{"formula": "V3CAs", "sg": "Cmcm", "xc": "DFT-r2SCAN", "net spin moment [μ_B/atom]": 0.00}
{"formula": "AlCuSiO4", "sg": "R3c", "xc": "DFT-r2SCAN", "net spin moment [μ_B/atom]": 0.00}
{"formula": "zincblende AlAs", "sg": "F-43m", "xc": "DFT-HSE06", "net spin moment [μ_B/atom]": 0.00}
{"formula": "AlCo2Pa2", "sg": "P4/mbm", "xc": "DFT-r2SCAN", "net spin moment [μ_B/atom]": 0.00}
{"formula": "ilmenite SnMgO3", "xc": "DFT-HSE06", "net spin moment [μ_B/atom]": 0.00}
{"formula": "AgYO2", "sg": "P63/mmc", "xc": "DFT-r2SCAN", "net spin moment [μ_B/atom]": 0.00}
{"formula": "WC-type HfN", "xc": "DFT-r2SCAN", "net spin moment [μ_B/atom]": 0.00}
{"formula": "Y2MnO8As", "sg": "I-4m2", "xc": "DFT-r2SCAN", "net spin moment [μ_B/atom]": 0.00}
{"formula": "Ru2LaSi2", "sg": "I4/mmm", "xc": "DFT-PBEsol", "net spin moment [μ_B/atom]": 0.00}
{"formula": "Ga5CuSe4S4", "sg": "P-42m", "xc": "r²SCAN+rVV10", "net spin moment [μ_B/atom]": 0.00}
{"formula": "BeCd2Te3", "sg": "Cc", "xc": "r²SCAN+rVV10", "net spin moment [μ_B/atom]": 0.00}
{"formula": "Bi3Sc4Te", "sg": "Cmmm", "xc": "DFT-r2SCAN", "net spin moment [μ_B/atom]": 0.00}
{"formula": "orthorhombic Ag8GeS6", "xc": "DFT-r2SCAN", "net spin moment [μ_B/atom]": 0.00}
{"formula": "Ca5Al2Sb6", "sg": "Pbam", "xc": "r²SCAN+rVV10", "net spin moment [μ_B/atom]": 0.00}
{"formula": "TiHfSb", "sg": "I4/mmm", "xc": "DFT-r2SCAN", "net spin moment [μ_B/atom]": 0.00}
{"formula": "NiSrF4", "sg": "Cmc21", "xc": "r²SCAN+U", "net spin moment [μ_B/atom]": 0.00}
{"formula": "In2PdSr", "sg": "Cmcm", "xc": "DFT-r2SCAN", "net spin moment [μ_B/atom]": 0.00}
{"formula": "AlAgSiO4", "sg": "R3c", "xc": "DFT-r2SCAN", "net spin moment [μ_B/atom]": 0.00}
{"formula": "Zn3Ti3O", "sg": "Fd-3m", "xc": "DFT-r2SCAN", "net spin moment [μ_B/atom]": 0.00}
{"formula": "AgMgInSe3", "sg": "C2221", "xc": "r²SCAN+rVV10", "net spin moment [μ_B/atom]": 0.00}
{"formula": "TaAg2KSe4", "sg": "Ama2", "xc": "r²SCAN+rVV10", "net spin moment [μ_B/atom]": 0.00}
{"formula": "Sc3N2S", "sg": "P63/mmc", "xc": "DFT-r2SCAN", "net spin moment [μ_B/atom]": 0.00}
{"formula": "AlCoFeMn", "sg": "F-43m", "xc": "DFT-r2SCAN", "net spin moment [μ_B/atom]": 0.74, "experiment": "saturation moment per atom = 0.775 μB (5 K, SQUID magnetometry)"}
{"formula": "GaPSe2S2", "sg": "P222", "xc": "r²SCAN+rVV10", "net spin moment [μ_B/atom]": 0.00}
{"formula": "InSbSe3", "sg": "Pnma", "xc": "HSE06+D3", "net spin moment [μ_B/atom]": 0.00}
{"formula": "Ba3SeO6", "sg": "R-3", "xc": "r²SCANh", "net spin moment [μ_B/atom]": 0.00}
{"formula": "BaAu2GeSe4", "sg": "I222", "xc": "r²SCAN+rVV10", "net spin moment [μ_B/atom]": 0.00}
{"formula": "V2CuO6", "sg": "P-1", "xc": "HSEsol", "remark": "the magnetic order is undecided", "net spin moment [μ_B/atom]": 0.11}
{"formula": "ZnNiY2Si2", "sg": "Pmm2", "xc": "DFT-r2SCAN", "net spin moment [μ_B/atom]": 0.00}
{"formula": "BiTeCl", "sg": "P63mc", "xc": "HSE06+D3", "net spin moment [μ_B/atom]": 0.00}
{"formula": "Mn3CuBr8", "sg": "C2/m", "xc": "r²SCAN+U+rVV10", "net spin moment [μ_B/atom]": 0.00}
{"formula": "ThSiO4", "sg": "P21/c", "xc": "DFT-r2SCAN", "net spin moment [μ_B/atom]": 0.00}